First-principles data

At the HSE06+D3 level, C16H12O2 [P21] shows a mean atomic volume of 10 A^3/atom.
At the PBEsol level, Mg2Hf2Pt4SbAs3 [C2] (-1.6% biaxial strain in the (001) plane) shows a mean atomic volume of 19 A^3/atom.
According to GFN1-xTB (tight binding), Ge8SiC7 [P3m1] (under 2 GPa pressure) has a mean atomic volume of 14 A^3/atom.
According to PET-OMAD-S (machine-learned potential), BeZnGe2N4 [Aem2] has a mean atomic volume of 10 A^3/atom.
According to Stillinger-Weber (force field), ordered Cd0.5Hg0.5S [P21] has a mean atomic volume of 25 A^3/atom.
According to optB88-vdW, C5H9NO3S [P1] (under 3 GPa pressure) has a mean atomic volume of 8 A^3/atom. As measured, C5H9NO3S (P1) at ambient pressure has a volume of 9.70 Å³/atom (298 K, diffraction).
According to PBEsol, Ga2AlAs2Sb [P3m1] has a mean atomic volume of 25 A^3/atom.
According to r²SCAN, AuCu2Al [P21/m] has a mean atomic volume of 14 A^3/atom.
According to PBEsol, SrLaAgS2Se [Cmcm] has a mean atomic volume of 25 A^3/atom.
At the r²SCAN level, Co2WAl2 [I4/mmm] (remark: doubtful) shows a mean atomic volume of 14 A^3/atom.
According to r²SCAN, Sc3FeO6 [Cmc21] (spin polarisation off) has a mean atomic volume of 11 A^3/atom.
According to SevenNet-l3i5 (machine-learned potential), LaTiAgN [Cmcm] has a mean atomic volume of 19 A^3/atom.
According to LDA, Zr2Pd2InP [I-42d] (biaxial ε_∥ = +2.25%, (100) plane) has a mean atomic volume of 19 A^3/atom.
At the r²SCAN level, Nb3S [Pm-3n] shows a mean atomic volume of 16 A^3/atom.
According to PBEsol, PdF2-type CoF2 (FM configuration) has a mean atomic volume of 10 A^3/atom. In the lab, CoF2 (P42/mnm) shows a volume of 11.68 Å³/atom (293 K, diffraction).
At the r2SCAN+SOC level, Zr10PdPt [C2/m] shows a mean atomic volume of 21 A^3/atom.
According to r²SCAN, Ti3AlTe6 [R-3] has a mean atomic volume of 26 A^3/atom.
At the MACE-MPA-0 (machine-learned potential) level, LaMoO4 [I41/amd] shows a mean atomic volume of 17 A^3/atom.
According to r2SCAN+rVV10, W4Mn3 [R-3m] (remark: doubtful) has a mean atomic volume of 15 A^3/atom.
According to HSE06, V7Ir [I4/mmm] has a mean atomic volume of 13 A^3/atom.
At the r²SCAN level, Rb2LiAlH6 [Fm-3m] shows a mean atomic volume of 13 A^3/atom.
At the r²SCAN level, Cs2ScAgF6 [Fm-3m] shows a mean atomic volume of 18 A^3/atom.
According to r²SCAN, WAlCu [I4mm] has a mean atomic volume of 14 A^3/atom.
According to rev-vdW-DF2, TiMnTe4 [C2/m] (biaxial ε_∥ = +1.6%, (100) plane) has a mean atomic volume of 26 A^3/atom.
At the MS1 level, Ni2SnSb [P-6m2] (biaxial ε_∥ = +1.5%, (11-20) plane) shows a mean atomic volume of 17 A^3/atom.
According to r²SCAN, Np3Te4 [I-43d] has a mean atomic volume of 31 A^3/atom. In experiments on it, the volume is 29.71 Å³/atom (diffraction).
According to r2SCAN0, Bi2O2Se [I4/mmm] (+0.75% uniaxial strain along [100]) has a mean atomic volume of 18 A^3/atom. As measured, unstrained Bi2O2Se (I4/mmm) has a volume of 18.49 Å³/atom (diffraction).
At the PBEsol level, Ti4NiRh [P4/mmm] (biaxial ε_∥ = -3%, (001) plane) shows a mean atomic volume of 14 A^3/atom.
At the HSE06 level, HfZrTi2V2Ru2 [P-4m2] shows a mean atomic volume of 17 A^3/atom.
At the PET-MAD-S 1.6 (machine-learned potential) level, Zr3Co2Cu3 [P-62m] shows a mean atomic volume of 16 A^3/atom.
At the r2SCAN+D3(BJ)-ATM level, Mg2Sc6O [Fm-3m] (biaxial ε_∥ = -3.6%, (001) plane) shows a mean atomic volume of 20 A^3/atom.
According to PBEsol, CaMgS2 [Pmmn] has a mean atomic volume of 21 A^3/atom.